We ran HSEsol on Pb2ZrSnO6 (P4mm) (on the lattice of Pb2ZrTiO6) and found that its calculated smallest valence-to-conduction band gap at the same k-point is 3.963 eV.

We ran r²SCAN on RhSnTe (P21/c) (+3% biaxial strain in the (010) plane) and found that its cell volume per atom is 23.6 Å³ per atom.

When Fr2AsOF5 (I4mm) (-0.8% uniaxial strain along [110]) is calculated with r²SCAN (remark: doubtful), the directionally averaged hole effective mass (harmonic mean) is 2.800 m0.

We ran SOGGA on CoNi7B4 (Amm2) (-1% uniaxial strain along [001]) and found that its calculated electronic band gap is 0.00 eV.

When CsPbBr3 (R-3c) is calculated with mBEEF, the cell volume per atom is 41.7 Å³ per atom. Experiment gives CsPbBr3 (Pnma) a volume of 39.83 Å³/atom (diffraction).

When PdAuAg2In6 (P2) is calculated with PBEsol, the reflectance at 589 nm is 82.03 %, the n(589 nm) is 1.497, the optical constant k at λ = 589 nm is 5.204, the n(193 nm) is 0.592 and the optical constant k at λ = 193 nm is 1.748.

We ran PBE0 on ordered Hf0.75Zr0.25PdGe (Pm) (-0.5% biaxial strain in the (001) plane) and found that its energy difference ΔE with respect to the unstrained lattice is 0.807 meV atom⁻¹ and its avg. in-plane stress (+ = tension) is -1.536 GPa.

When Pt9AuSn2 (P4/mmm) is calculated with HISS, the cell volume per atom is 15.8 Å³ per atom.

When YWN3 (C2/m) is calculated with MACE-MPA-0 (machine-learned potential) (remark: doubtful: it relaxed to a cell whose proportions differ from the given one's by over 8%), the cell volume per atom is 14.9 Å³ per atom.

We ran PET-MAD-S 1.6 (machine-learned potential) on MgSbF5 (P-1) (on the lattice of MgAuF5) and found that its bulk modulus K is 38 GPa.

When C6H5ClN2O2 (Pc) is calculated with revPBE0, the calculated smallest valence-to-conduction band gap at the same k-point is 3.228 eV.

When Pt6Ni5Si (Cmmm) is calculated with PBEsol, the formation enthalpy is -0.23 eV/atom.

When CaZrO3 (Amm2) is calculated with WC, the effective mass of electrons is 1.19 m0.

When K4Na2AsBi (P-6m2) is calculated with PBEsol (remark: without LO-TO splitting), the highest optical phonon frequency at Γ is 167 cm-1.

When ordered Cu2Zn0.5Cd0.5SiS2Se2 (P1) (-1% uniaxial strain along [010]) is calculated with PBEsol, the cell volume per atom is 19.6 Å³ per atom.

We ran HSE06 on Ba3SrSn2O8 (Amm2) and found that its formation enthalpy is -2.45 eV/atom.

When TaMoIrRh (Pmmm) is calculated with OFR2, the DOS within ~0.2 eV of EF is 0.775 states/eV per atom.

When YAg2In2 (I4/mmm) is calculated with PBEsol, the lowest Γ-point phonon frequency excluding acoustic modes (imaginary reported as negative) is 66.93 cm-1.

We ran PBEsol on Au2AgIn (I4/mmm) and found that its elastic constant C13 is 123.3 GPa, its elastic constant C33 is 143.3 GPa, its elastic constant C44 is 36.93 GPa, its Poisson's ratio from the Hill-averaged bulk and shear moduli is 0.418, its polycrystalline longitudinal sound velocity is 3.309 km/s and its isotropic aggregate VS is 1.244 km/s.

When XeN2O4F2 (P-1) is calculated with SCAN+rVV10, the formation enthalpy is -0.35 eV/atom.

We ran SevenNet-0 (machine-learned potential) on Ca2ScNbO6 (Fm-3m) and found that its cell volume per atom is 13.2 Å³ per atom.

When BaLuCuFeO5 (P4mm) is calculated with sX-LDA (remark: not the ground state), the maximum spin magnetic moment on a single atom is 4.445 μB.

We ran OFR2 on MnCN2 (P-6m2) (on the lattice of FeCN2) and found that its DOS within ~0.4 eV of EF is 0.340 states/eV per atom and its maximum spin magnetic moment on a single atom is 3.969 μB.

We ran MACE-MPA-0 (machine-learned potential) on UNiSb (P63/mmc) and found that its bulk modulus K is 106 GPa.

We ran PBEsol on K2Au2TiSe4 (C222) (on the lattice of K2Ag2TiSe4) and found that its effective mass of electrons is 0.35 m0.

When SrCaOsH6 (F-43m) is calculated with HSE06, the calculated smallest valence-to-conduction band gap at the same k-point is 3.853 eV.

When CaInF6 (Fm-3m) is calculated with PBEsol, the Poisson's ratio from the Hill-averaged bulk and shear moduli is 0.389.

When TaW4Cr4 (I4/mmm) (+1% biaxial strain in the (001) plane) is calculated with HSE06, the calculated electronic band gap is 0.00 eV.

We ran optB88-vdW on Fe11Si5 (Pm-3m) (remark: doubtful: it includes the strain energy of another functional's geometry) and found that its formation enthalpy is -0.24 eV/atom.

We ran rVV10 on C6H4ClAs3 (P-1) and found that its formation enthalpy is 0.26 eV/atom.

When Re2MoTe6 (C2/m) (at 6 GPa) is calculated with r2SCAN+rVV10, the DOS within ~0.2 eV of EF is 0.458 states/eV per atom.

We ran r²SCAN on SrZrTeO6 (P312) (at 9 GPa) and found that its absorption edge at α = 10 μm⁻¹ is 4.855 eV, its reflectance at 589 nm is 10.29 %, its n(589 nm) is 1.945, its optical constant k at λ = 589 nm is 0.000, its n(193 nm) is 2.203 and its optical constant k at λ = 193 nm is 0.501.